Simulation summary

K3B2Nb3O12 (P-62m) / r²SCAN / average volume per atom: 13.2 A^3/atom [experimental value: volume 13.29 Å³/atom (diffraction)]
hexagonal Mo1 N2 Zr1 (#187) / PBEsol / average volume per atom: 10.7 A^3/atom
tetragonal Ca5 Nb2 O8 Sr1 (#139) / SevenNet-l3i5 (machine-learned potential) / average volume per atom: 13.6 A^3/atom
CuRh2O4 (Fd-3m) / CHGNet 0.3.0 (machine-learned potential) / average volume per atom: 11.4 A^3/atom [experimental value: CuRh2O4 (I41/amd): volume 10.76 Å³/atom (295 K, diffraction)]